First-principles data

BaPbAl4S8 (P422)
functional: PET-MAD-S 1.6 (machine-learned potential)
atomic volume: 24.6 A^3/atom

CrAl8 (I4/mmm, No. 139)
functional: PET-OMat-S (machine-learned potential)
atomic volume: 15.8 A^3/atom

ZrTi6Sb6 (P6/mmm, No. 191)
functional: DFT-r2SCAN
atomic volume: 20.0 A^3/atom

Ca2La2Pd2CuAg (Cm, No. 8)
functional: DFT-HSE06
atomic volume: 25.9 A^3/atom

WCoGe (P-62m, No. 189)
functional: DFT-PBEsol
atomic volume: 13.1 A^3/atom

SnTeS4 (Pmn2_1, No. 31)
functional: rVV10
atomic volume: 24.6 A^3/atom

Sr8Ag (I4/mmm, No. 139)
functional: DFT-r2SCAN
atomic volume: 49.4 A^3/atom

Rb2VF5 (Immm, No. 71)
functional: CHGNet 0.3.0 (machine-learned potential)
atomic volume: 19.3 A^3/atom

CaMgF4 (C2/c)
functional: DFT-r2SCAN
atomic volume: 12.2 A^3/atom

Al5As3Sb2 (Cm)
functional: DFT-PBEsol
atomic volume: 25.3 A^3/atom

Hf2Zr4CO2 (C2/m)
functional: SevenNet-0 (machine-learned potential)
atomic volume: 16.3 A^3/atom

Ti2F3I3 (Amm2, No. 38)
functional: HSE06+D3
remark: doubtful: it relaxed to a cell whose proportions differ from the given one's by over 8%
atomic volume: 29.6 A^3/atom

LiBaBi (P4/nmm, No. 129)
functional: PET-OMAD-S (machine-learned potential)
atomic volume: 31.6 A^3/atom

Ti4Co3Pd (R-3m)
functional: DFT-r2SCAN
remark: doubtful
atomic volume: 14.1 A^3/atom

Ti2PtAl3 (P6_3/mmc, No. 194)
functional: revTPSS
remark: doubtful
atomic volume: 15.4 A^3/atom

FeNb2O6 (C2/m, No. 12)
functional: DFT-HSE06
atomic volume: 12.4 A^3/atom
lab value: FeNb2O6 (Pbcn): volume = 11.43 Å³/atom (diffraction)

Fe4NiAl5 (P4/mmm)
functional: MACE-MPA-0 (machine-learned potential)
atomic volume: 11.7 A^3/atom

Y6Zn3Si2Ge (C2/m, No. 12)
functional: DFT-PBEsol
atomic volume: 21.2 A^3/atom

CsSrBiBr6 (P312, No. 149)
functional: DFT-PBEsol
atomic volume: 43.7 A^3/atom

TiVRu4Ni2 (Cmmm, No. 65)
functional: DFT-PBEsol
atomic volume: 12.7 A^3/atom

Cu2MnGeTe4 (Fmm2, No. 42)
functional: DFT-r2SCAN
atomic volume: 27.9 A^3/atom

ordered InAs0.25P0.125Sb0.625 (Cm, No. 8)
functional: DFT-PBEsol
atomic volume: 31.8 A^3/atom

CdSnAsSb (R3m)
functional: DFT-r2SCAN
atomic volume: 31.7 A^3/atom

CaIrO3-type MgGeO3
functional: DFT-r2SCAN
atomic volume: 9.1 A^3/atom
lab value: MgGeO3 (C2/c): volume = 10.88 Å³/atom (293 K, diffraction)

Y6SbTe3S2 (C2/m, No. 12)
functional: DFT-r2SCAN
atomic volume: 26.6 A^3/atom

NbPdSi (P-62m, No. 189)
functional: DFT-PBEsol
atomic volume: 14.9 A^3/atom

YScIn2N4 (I-4m2, No. 119)
functional: DFT-PBEsol
atomic volume: 12.7 A^3/atom

Hf4Ti2PdSb (Pm)
functional: DFT-r2SCAN
atomic volume: 19.4 A^3/atom

RuNi3GeSi3 (R3, No. 146)
functional: DFT-PBEsol
atomic volume: 11.8 A^3/atom

La2PtSi2 (C2/m)
functional: DFT-PBEsol
atomic volume: 22.7 A^3/atom

NbPtCuNi3 (R3m, No. 160)
functional: DFT-r2SCAN
atomic volume: 12.3 A^3/atom

HfWO4 (I4_1md, No. 109)
functional: DFT-PBEsol
atomic volume: 11.8 A^3/atom